Calculated properties

crystal; symmetry; case; functional; remark; highest phonon wavenumber at q = 0 (without LO–TO splitting) [cm-1]; lab value
CoPtAgAl; F-43m, cubic; with the lattice vectors of RuPtAgAl; PBEsol; without LO-TO splitting; 227; -
Ba₁₀InAl₁₀Sn; Pmm2, orthorhombic; -; MACE-MPA-0 (machine-learned potential); without LO-TO splitting; 267; -
Ga4As3Sb; Amm2; on the lattice of Ga4P3Sb; GFN1-xTB (tight binding); without LO-TO splitting; 246; -
AlPO₄; I-4, tetragonal; -; SevenNet-0 (machine-learned potential); without LO-TO splitting; 1083; -
Al₆P₃AsSb₂; Pm, monoclinic; -; SevenNet-0 (machine-learned potential); without LO-TO splitting; 418; -
HfSiO4; F-43m; -0.75% biaxial strain in the (001) plane; PBE; without LO-TO splitting; 1061; unstrained HfSiO4 (I41/amd): highest zone-centre phonon 1022 cm⁻¹ (powder, Raman spectroscopy)
Au₄GaSb; R3, rhombohedral; -; PET-OMat-S (machine-learned potential); without LO-TO splitting; 162; -
maldonite (Au₂Bi); -; at 1 GPa; PBE; without LO-TO splitting; 176; -